Computed values

crystal, symmetry, system, functional, remark, result, experiment
CdFeOS, R3m, -, DFT-PBEsol, -, mass per unit volume 6.445 g/cm3; mean nearest-neighbour (NN) spacing 2.300 Å; a 3.282 Å; c 17.92 Å; average nearest-neighbor distance at the 3-coordinate Cd site 2.361 Å, -
GaInN2, P3m1, -, DFT (LDA), -, computed E_g 0.35 eV, "In0.5Ga0.5N (alloy, wurtzite, P63mc): band gap = 1.75 eV (film, 295 K, optical absorption)"
Zn2GaAl3O8, Cm, under biaxial strain of +2.4% in the (100) plane, DFT (LDA), doubtful, directionally averaged hole effective mass (harmonic mean) 1.653 m_e, -
Ni2RhAl3, P4/mmm, on the lattice of Ir2RhAl3, DFT-PBE, -, product of resistivity and electron mean free path along the c direction 10.47 10⁻¹⁶ Ω m², -